| Crystal | Symmetry | System | Theory | Theoretical bandgap energy [eV] | expt. |
|---|---|---|---|---|---|
| B4P2AsSb | Amm2 | at 10 GPa | SCAN+rVV10 | 0.70 | - |
| ordered In0.5Ga0.5N | I-42d | - | r2SCAN0 | 2.38 | In0.5Ga0.5N (alloy, wurtzite, P63mc): band gap = 1.75 eV (film, 295 K, optical absorption) |